Calculated properties

crystal & space group & system & functional & remark & result & lab value \\
\hline
SnVS4 & - & free-standing 2D crystal, +2% uniaxial strain in its plane, at right angles to a shortest lattice vector & PBEsol & - & electronic density of states near the Fermi level (within about 0.2 eV) 0.447 states/eV per atom; spin polarization near the Fermi level 48.60 %; largest local magnetic moment (spin contribution) 0.695 μB; strain-induced change in total energy 3.111 meV/atom; uniaxial stress (tension positive) 1.389 N/m & - \\
Ga2In3As5 & R3m, no. 160 & +1.6% biaxial strain in the (11-20) plane, other dimensions held & LDA & - & strain-induced change in total energy 5.888 meV/atom; avg. in-plane stress (+ = tension) 2.252 GPa & - \\
Fe17Y2C2 & C2/m, no. 12 & - & PBE & - & volume 13 Å3/atom & - \\
blue gold (In2Au) & - & - & PBEsol+D3(BJ) & - & electronic density of states near the Fermi level (within about 0.2 eV) 0.332 states/eV per atom; Fermi-surface average of vF 11.61 10⁵ m/s & - \\
Ge2SbScTe5 & P3m1 & - & r2SCAN & - & harmonic mean of the directional hole effective masses 0.078 mₑ & - \\
β-germanium(IV) nitride & - & -0.8% uniaxial strain along [0001] & PBE & without LO-TO splitting & highest optical phonon frequency at Γ 874 cm⁻¹ & unstrained Ge3N4 (Fd-3m): highest zone-centre phonon = 854 cm⁻¹ (polycrystal, Raman) \\
Sb4GaVO10 & Cm, no. 8 & -2.4% biaxial strain in the (001) plane & PBE & - & strain-induced change in total energy 7.007 meV/atom; avg. in-plane stress (+ = tension) -2.899 GPa & - \\
Ruddlesden-Popper ZrSr2O4 & I4/mmm, no. 139 & +0.8% biaxial strain in the (001) plane & r2SCAN & - & a-axis length 4.156 Å; cell length c 12.72 Å; mass per unit volume 4.996 g/cm3; nearest-neighbor distance averaged over all atoms 2.175 Å; minimum distance from Zr to its nearest neighbors 2.078 Å; largest Zr–ligand distance in the first coordination shell 2.102 Å & - \\
Ga4Sb3Bi & Cc, no. 9 & - & PBEsol & - & relative energy E_rel (reference: Pm ordering) 0.158 meV/atom & - \\
TaOSe & Cmmm & - & PBEsol & - & electronic density of states near the Fermi level (within about 0.2 eV) 0.512 states/eV per atom & - \\
TiGeSi2N4O2 & P1, no. 1 & +2% uniaxial strain along [010] & PET-OMAD-S (machine-learned potential) & - & volume 14 Å3/atom & - \\
RuAsP & Pmn2_1, no. 31 & -1.5% uniaxial strain along [001] & HSE06 & - & calculated band-gap energy 1.1 eV & unstrained RuAsP (phase not stated): optical gap = 0.8 eV (298 K, approximate, sintered powder, diffuse reflectance) \\
BiNbLi2O6 & R3, no. 146 & -1.5% biaxial strain in the (0001) plane, other dimensions held & HSE06@PBE & - & calculated band-gap energy 3.0 eV & - \\
HfPtSn & F-43m & - & r2SCAN & - & electron effective mass 0.75 mₑ & - \\
Cs2NaYCl6 (dicesium sodium yttrium hexachloride) & P4/mmm, no. 123 & P4/mmm order with 33% unlike pairs & PBEsol & - & volume 31 Å3/atom & Cs2NaYCl6 (Fm-3m): volume = 30.97 Å³/atom (diffraction) \\
ZnSiCl6 & P-3, no. 147 & - & PET-MAD-S 1.6 (machine-learned potential) & - & volume 23 Å3/atom & - \\
Sn2S3Te & C2, no. 5 & at 0.5 GPa & r2SCAN & - & calculated band-gap energy 1.8 eV & - \\
Na4SbCoO5 & Cmcm, no. 63 & - & PBE+U & - & magnetization M 0.3 μ_B/atom & - \\
ZnSnO2 & Pmma, no. 51 & - & rVV10 & - & formation enthalpy -1.3 eV/atom & - \\
CSi7 & Amm2, no. 38 & -1% uniaxial strain along [010] & AM05 & - & electronic density of states near the Fermi level (within about 0.2 eV) 0.102 states/eV per atom & - \\
PbHfCs4Cl12 & R-3m, no. 166 & - & PBE & - & electron effective mass 1.08 mₑ & - \\
SnGeS2Se2 & - & free-standing 2D crystal, -2% uniaxial strain along a shortest lattice vector & PBEsol & - & E_vac − E_CBM 5.5 eV & - \\
Pb6S5Te & P3m1, no. 156 & - & PBEsol & - & electron effective mass 0.27 mₑ & - \\
SnPbSTe & R3m, no. 160 & - & PBE & - & a-axis length 4.379 Å; cell length c 21.58 Å; mass per unit volume 6.750 g/cm3; nearest-neighbor distance averaged over all atoms 3.013 Å; minimum distance from S to its nearest neighbors 2.950 Å; largest S–ligand distance in the first coordination shell 3.044 Å & - \\